compound; space group; system; measured; method; remark; result
WNbZr2C4; C2/m; uniaxial [100] strain of +1.2%; -; r²SCAN; -; V/N 12 Å³ per atom
GaAs; -; -1% (001) biaxial strain; unstrained GaAs (zincblende, F-43m): hole mass = 0.45 m_e; GGA-PBE; doubtful: the gap is so narrow that the bands may be inverted; hole conductivity effective mass (directional harmonic mean) 0.038 m₀
LaRbS2; R-3m; -2.4% (10-10) biaxial strain; -; PET-OMAD-S (machine-learned potential); -; "E(ε) − E(0) 6.910 meV atom⁻¹; mean in-plane stress (negative in compression) -1.620 GPa"
ZrN; P63/mmc; -; ZrN (Fm-3m): volume = 11.99 Å³/atom (diffraction); GGA-PBEsol; -; V/N 12 Å³ per atom
PtCo4Fe3; Cmmm; uniaxial [001] strain of -1.2%; -; EAM (force field); doubtful: it relaxed to a cell whose proportions differ from the given one's by over 8%; V/N 11 Å³ per atom
Sn3S2Se; P-3m1; -; -; r²SCAN; -; "isotropic shear modulus μ (Hill approximation) 31.68 GPa; Young's modulus (Voigt–Reuss–Hill average) 79.97 GPa; C11 96.03 GPa; C12 29.79 GPa; C13 42.62 GPa; C33 81.86 GPa"
NaCuNb2O6; R3; -; -; MACE-MPA-0 (machine-learned potential); -; min. optical phonon freq. at Γ (imag. as negative) 72.45 cm^-1
ScInN2; R-3m; -; -; GGA-PBEsol; -; conduction-band effective mass 0.70 m₀
Al3P2As; P3m1; -; -; GGA-PBE; -; "ρ 2.776 g cm⁻³; mean nearest-neighbour distance 2.398 Å; a-axis length 3.945 Å; lattice parameter c 9.666 Å; ⟨d⟩ from the Al site to its 4 NNs 2.417 Å"
PbRbI2Br; P4/mmm; pressure: 1 GPa; -; GGA-PBE; -; V/N 46 Å³ per atom
Cu2AsCl; P3m1; -; -; GGA-PBE; -; ΔHf -0.1 eV/atom
RhPtCo2; Cmmm; -; -; PET-OMat-S (machine-learned potential); -; min. optical phonon freq. at Γ (imag. as negative) 18.36 cm^-1
InGaAsSb; P3m1; -; -; DFT-LDA; -; V/N 28 Å³ per atom
SnZrSrPbO6; P4/mmm; -; -; SevenNet-0 (machine-learned potential); -; V/N 14 Å³ per atom
CrSb2; Fdd2; -3% (010) biaxial strain; -; GGA-PBE; doubtful; E(ε) − E(0) 21.02 meV atom⁻¹
HgSe; F-43m; on the lattice of HgS; unstrained HgSe (F-43m): C11 = 59.5 GPa (single crystal, 298 K), C12 = 51.9 GPa, C44 = 23.07 GPa (0 K, 10 MHz ultrasonic pulse-echo); SevenNet-0 (machine-learned potential); -; "C11 78.35 GPa; C12 78.56 GPa; C44 3.06 GPa"
SnHfO4; P4/mmm; -; -; GW (G₀W₀@LDA); -; calculated energy band gap 2.1 eV
rock-salt TiN; Fm-3m; at 10 GPa; "TiN (Fm-3m) at ambient pressure: shear modulus = 173 GPa (Brillouin scattering), Young's modulus = 450 GPa (298 K); TiN (cubic, Fm-3m) at ambient pressure: C11 = 625 GPa, C12 = 165 GPa"; GGA-PBE; -; "near-Fermi-level density of states (DOS, window half-width ≈ 0.2 eV) 0.408 states/eV per atom; avg. Fermi velocity vF 7.218 10⁵ m/s; isotropic shear modulus μ (Hill approximation) 206.7 GPa; Young's modulus (Voigt–Reuss–Hill average) 510.1 GPa; C11 681.7 GPa; C12 138.7 GPa"
LiMnNBr; P-6m2; at 4 GPa; -; vdW-DF-cx; -; "near-Fermi-level density of states (DOS, window half-width ≈ 0.2 eV) 0.474 states/eV per atom; spin polarisation in the vicinity of the Fermi level 9.74 %; largest atomic spin magnetic moment 3.743 μB"
GaTi6BSb; P-6; pressure: 16 GPa; -; GGA-PBEsol; -; calculated energy band gap 0.0 eV
BiMg3H3; Pm-3m; -; -; GGA-PBEsol; -; "min. optical phonon freq. at Γ (imag. as negative) -437.8 cm^-1; one-third of the trace of the high-frequency dielectric tensor 7.630; n_avg (long-wavelength limit, mean over directions) 2.762; optical birefringence (extraordinary minus ordinary) 0.000"
tetragonal ZrOS; P4/nmm; +2% uniaxial strain along [110]; unstrained ZrOS (P213): volume = 15.40 Å³/atom (diffraction); r²SCAN; -; V/N 14 Å³ per atom
ordered Ge0.1875Si0.8125; Cm; under biaxial strain of +1.6% in the (001) plane, other dimensions fixed; -; GGA-PBE; -; "hole conductivity effective mass (directional harmonic mean) 0.184 m₀; E(ε) − E(0) 6.636 meV atom⁻¹; mean in-plane stress (negative in compression) 3.062 GPa"
Ga2InN3; I-4m2; uniaxial [001] strain of -1%; -; GGA-PBEsol; -; "a-axis length 3.295 Å; lattice parameter c 13.93 Å; ρ 6.505 g cm⁻³; mean nearest-neighbour distance 1.989 Å; shortest center-to-vertex distance in the N coordination polyhedron 1.959 Å; largest N–ligand distance in the first coordination shell 2.130 Å"